DFT results

Formula	Space group	System	Method	Remark	Result	experimental value
NiPtMnCo2Al5	Pm	-	DFT-PBEsol	-	calculated band gap 0.0 eV	-
trigonal tellurium	-	+2% biaxial strain in (0001), no Poisson relaxation	PBE+D3+SOC	-	elastic strain energy 5.077 meV/atom; average in-plane normal stress (+ tensile, − compressive) 1.083 GPa	-
ordered BaHf0.5Zr0.5O3	P4/mmm	-	PBEsol+U	-	stiffness matrix element C33 333.1 GPa; stiffness matrix element C44 88.80 GPa; νH 0.245; polycrystalline longitudinal elastic wave velocity vl 6.418 km s⁻¹; vt (polycrystal) 3.728 km s⁻¹; Debye temperature from elastic constants 505.1 K	-
B2 RuSc	-	+1.5% biaxial strain in (001), no Poisson relaxation	DFT-PBEsol	-	density of states N(E) averaged over approximately EF ± 0.2 eV 0.966 states/eV per atom; mean carrier speed at the Fermi energy 4.964 10⁵ m/s; elastic strain energy 7.687 meV/atom; average in-plane normal stress (+ tensile, − compressive) 5.139 GPa	-
Sr5Si3	I4/mcm	+1.5% biaxial strain in the (001) plane, other dimensions held	DFT-PBEsol	doubtful	density of states N(E) averaged over approximately EF ± 0.4 eV 0.495 states/eV per atom	-
BiNbTa2O10	Pm	-	DFT-PBEsol	doubtful: it includes the strain energy of another functional's geometry	heat of formation -2.3 eV atom⁻¹	-
ordered Hf0.5Zr0.5NiSn	R3m	-	PET-MAD-S 1.6+D3(BJ) (machine-learned potential)	-	atomic volume 19 Å3/atom	-
Ge2Ga2Te5	P-3m1	biaxial ε∥ = -1.2%, (0001) plane	r2SCAN+rVV10	-	εzz (z normal to the (0001) plane) 1.050 %	-
lithium tantalate (LiTaO3)	Cmcm	-	DFT-PBEsol	without LO-TO splitting	highest-frequency Γ mode without LO–TO splitting 878 cm^-1	-
chalcopyrite ZnSiAs2	I-42d	on the lattice of ZnGeAs2	DFT-HSE06	-	calculated minimum direct band gap 1.552 eV	unstrained ZnSiAs2 (chalcopyrite, I-42d): smallest direct gap = 2.12 eV (300 K, A transition, pseudodirect material)
ReW	Cmmm	-	DFT-PBE	-	calculated band gap 0.0 eV	-
In2SeS	-	sheet	DFT-PBEsol	doubtful	electron affinity 4.5 eV	-
IrPt2Te6	C2/m	-	PET-OMAD-S (machine-learned potential)	-	lowest zone-center optical phonon frequency (negative if imaginary) 48.72 cm^-1	-
rock-salt rubidium bromide	-	-	DFT-r2SCAN	-	hole effective mass (harmonic mean over directions) 1.528 mₑ; melting temperature Tm 864.2 K	melting point = 682 °C (cubic)
silver copper sulfide (AgCuS)	P4/nmm	biaxial ε∥ = +1.2%, (100) plane	DFT-PBEsol	doubtful	density of states N(E) averaged over approximately EF ± 0.2 eV 0.084 states/eV per atom	-
ordered Zr0.375Ti0.625Si	Pmm2	at a pressure of 2 GPa	vdW-DF	-	density of states N(E) averaged over approximately EF ± 0.4 eV 0.592 states/eV per atom	-
Al4NiPt2Ir	Pmm2	-	SevenNet-l3i5 (machine-learned potential)	-	atomic volume 14 Å3/atom	-
Mn6Lu3Sb2	Im-3m	-	DFT-PBE	-	magnetization M 1.6 μ_B/atom	-
PdNi2Si3	P4mm	-	DFT (LDA)	-	atomic volume 12 Å3/atom	-
AlB3N3P	P3m1	at a pressure of 1.5 GPa	GFN1-xTB (tight binding)	-	atomic volume 9 Å3/atom	-
cubic perovskite strontium titanate	-	biaxial ε∥ = +1%, (001) plane	PET-OMAD-S (machine-learned potential)	-	atomic volume 12 Å3/atom	unstrained SrTiO3 (Pm-3m): volume = 11.91 Å³/atom (diffraction)
MnCrSTe	P3m1	-	DFT-PBEsol	-	heat of formation -0.2 eV atom⁻¹	-
ordered PbGe0.5Si0.5O4	C2/m	-	DFT-PBEsol	doubtful: it includes the strain energy of another functional's geometry	heat of formation -1.4 eV atom⁻¹	-
rock-salt sodium bromide	-	at a pressure of 1.5 GPa	DFT-r2SCAN	-	hole effective mass (harmonic mean over directions) 0.974 mₑ; melting temperature Tm 1258 K	NaBr (NaCl type, Fm-3m) at ambient pressure: melting point = 1013 K